First-principles data

SrCoF6 (space group R-3m), +1.5% uniaxial strain along [1-100] | DFT-HSE06 (remark: doubtful: a missing or small moment may come from starting with too little spin, or none) | largest spin moment on one atom: 1.121 μB
2H-WSe$_2$, at 0.5 GPa | rev-vdW-DF2 (remark: without LO-TO splitting) | top optical phonon: 301 cm-1; vs lab value: WSe2 (P63/mmc) at ambient pressure: highest zone-centre phonon 310 cm⁻¹ (resonant Raman scattering)